PBE0 gives a freestanding sheet of GaS (strained +1.2% along both in-plane axes) an electron affinity of 3.6 eV.

HSE predicts that Sn2SSe3 (Pm, No. 6) has a calculated smallest direct gap of 1.405 eV.

PET-OMat-S (machine-learned potential) gives Hf2HF (P-4m2) (at 6 GPa) a volume of 13 Å³ per atom.

LDA gives Hg2STe (R3m) a bulk modulus of 53 GPa.

GGA-PBE predicts that InGaAsSb (P3m1, No. 156) has a shear modulus (Hill average) of 24.19 GPa, a Young's modulus (Hill average) of 61.55 GPa, an elastic constant C11 of 77.21 GPa, an elastic constant C12 of 31.62 GPa, an elastic constant C13 of 21.91 GPa and an elastic constant C33 of 100.8 GPa.

GGA-PBE gives GeSi3O8 (Cmmm) (+3% biaxial strain in the (010) plane, other dimensions held) an energy relative to the unstrained cell of 33.71 meV/atom and a mean in-plane stress, positive in tension of 19.81 GPa.

GGA-PBEsol predicts that α-Zr (under biaxial strain of -1.2% in the (0001) plane) has a density of states within about 0.2 eV of the Fermi level of 1.040 states/eV per atom, a mean Fermi velocity of 3.402 10⁵ m/s, an energy relative to the unstrained cell of 2.970 meV/atom and a mean in-plane stress, positive in tension of -1.743 GPa.

rev-vdW-DF2 predicts that a freestanding sheet of PtS2 has an ionization energy of 6.3 eV.

SCAN predicts that ScInN2 (Pmm2, No. 25) (under biaxial strain of -0.75% in the (001) plane) (remark: doubtful) has a hole mass (harmonic mean over directions) of 0.743 m_e.

PBE+U predicts that NaCrW2O8 (P2/c, No. 13) has a largest spin moment on one atom of 2.920 μB.

GGA-PBE gives ScAlO3 (R3c, No. 161) (under biaxial strain of +3% in the (0001) plane) (remark: without LO-TO splitting) a highest zone-center phonon of 645 cm⁻¹.

Stillinger-Weber (force field) gives a sheet of WTe2 (-1.6% uniaxial strain in its plane, at right angles to a shortest lattice vector) a lowest optical phonon at the zone centre (negative if imaginary) of 111.1 cm⁻¹.

GGA-PBE gives Ba2TiMnO6 (P4/mmm) (remark: not the ground state) a volume of 13 Å³ per atom.

PBEsol0 gives SnSi3 (R3m, No. 160) (+1.5% uniaxial deformation along [0001]) (remark: doubtful: it includes the strain energy of another functional's geometry) an energy relative to the unstrained cell of 2.879 meV/atom.

MACE-MPA-0 (machine-learned potential) predicts that zinc-blende AlAs (F-43m, No. 216) (+1.5% uniaxial deformation along [111]) has an energy relative to the unstrained cell of 1.997 meV/atom and a uniaxial stress, positive in tension of 1.829 GPa.

SCAN gives Zr3TiO6Se2 (Pm) (at 12 GPa) (remark: doubtful) an electron effective mass of 2.33 electron masses.

GGA-PBEsol predicts that CuAu-ordered Ga2PAs (P-4m2) has a lattice constant a of 3.923 Å, a lattice constant c of 5.545 Å, a density of 4.775 g/cm³, a mean distance to the nearest neighbour of 2.388 Å, a shortest distance from Ga to its first shell of neighbours of 2.373 Å and a longest distance from Ga to its first shell of neighbours of 2.431 Å.

GGA-PBE gives HfWO4 (P21, No. 4) a lattice constant a of 5.080 Å, a lattice constant b of 5.041 Å, a lattice constant c of 5.328 Å, a density of 10.62 g/cm³, a mean distance to the nearest neighbour of 2.069 Å and a β of the conventional cell of 102.2 °.

MACE-MPA-0 (machine-learned potential) gives GaAlBi2 (P-4m2, No. 115) (in the GaAlSb2 lattice) (remark: without LO-TO splitting) a highest zone-center phonon of 297 cm⁻¹.

GGA-PBE gives SnSi3C4 (Amm2) a hole mass (harmonic mean over directions) of 0.460 m_e.

r²SCAN predicts that a freestanding sheet of SnWS2Se2 (remark: doubtful) has a density of states within about 0.2 eV of the Fermi level of 0.243 states/eV per atom.

GGA-PBE gives CoAg (P-3m1) (on the lattice of CoCu) a calculated band gap of 0.0 eV.

PET-OMAD-S (machine-learned potential) gives Sn4Ge3Si3 (Imm2, No. 44) a lowest optical phonon at the zone centre (negative if imaginary) of 38.85 cm⁻¹.

GGA-PBE predicts that Sn (Pm-3m) (at 0.5 GPa) has a density of states within about 0.4 eV of the Fermi level of 0.597 states/eV per atom.

PET-OMat-S (machine-learned potential) predicts that SnWO5 (Pmn21, No. 31) (remark: doubtful) has a volume of 15 Å³ per atom.

revPBE gives TaNb3O8 (C2/m) (+1% uniaxial strain along [100]) a density of states within about 0.4 eV of the Fermi level of 0.464 states/eV per atom.

MACE-MPA-0 (machine-learned potential) gives Mn2CoPdGe2 (P-6m2) (remark: without LO-TO splitting) a highest zone-center phonon of 264 cm⁻¹.

r²SCAN gives alpha-Ga2O3 (R-3c, No. 167) (uniaxial ε_[0001] = +2%, ε_⊥ = 0) an electron effective mass of 0.24 electron masses. As measured, Ga2O3 (alpha (corundum, rhombohedral), R-3c) has an electron mass of 0.297 m_e (film, in the basal plane, infrared ellipsometry).

PBE+SOC gives a freestanding sheet of HfMoS4 a work function of 6.2 eV.

GW (G0W0 from PBE) predicts that zinc-blende ZnSe (F-43m) has a calculated smallest direct gap of 1.849 eV. As measured, it has a band gap of 2.58 eV (298 K).

r²SCAN gives Zn2SSe (P3m1, No. 156) (under biaxial strain of +1% in the (0001) plane) a volume of 21 Å³ per atom.

PET-MAD-S 1.6 (machine-learned potential) gives BiSbSe4 (P-6m2, No. 187) a lowest optical phonon at the zone centre (negative if imaginary) of -40.30 cm⁻¹.